Simulation summary

Cl3NaSn (R3c, #161)
functional: r2SCAN+rVV10
cell volume per atom: 28.3 Å³/atom

Pt5AsSe3 (Pc)
functional: DFT (r2SCAN)
cell volume per atom: 18.7 Å³/atom

Ca2Pb (Pnma, #62)
functional: r2SCAN+rVV10
cell volume per atom: 32.0 Å³/atom

Br3Tc (Pmmn, #59)
functional: r2SCAN+rVV10
cell volume per atom: 27.3 Å³/atom
experiment: volume 26.39 Å³/atom (149 K, diffraction)

O2Zr3 (Amm2, #38)
functional: DFT (r2SCAN)
cell volume per atom: 15.1 Å³/atom

K3SmI6 (P21/c)
functional: r2SCAN+rVV10
cell volume per atom: 43.2 Å³/atom

RuSb2Te (P2_1/c, #14)
functional: DFT (r2SCAN)
cell volume per atom: 25.4 Å³/atom

YBiTe (P4/nmm)
functional: r2SCAN+rVV10
cell volume per atom: 29.6 Å³/atom

θ-TaN (P-6m2)
functional: DFT (r2SCAN)
cell volume per atom: 10.8 Å³/atom
experiment: volume 10.78 Å³/atom (diffraction)

SbTeSe (C2/m)
functional: r2SCAN+rVV10
cell volume per atom: 30.5 Å³/atom

Bi2ClDyO4 (P4/mmm, #123)
functional: hybrid DFT (HSE06)
cell volume per atom: 16.7 Å³/atom
experiment: volume 16.52 Å³/atom (diffraction)

ThSb (Fm-3m)
functional: DFT (r2SCAN)
cell volume per atom: 32.4 Å³/atom
experiment: volume 31.52 Å³/atom (diffraction)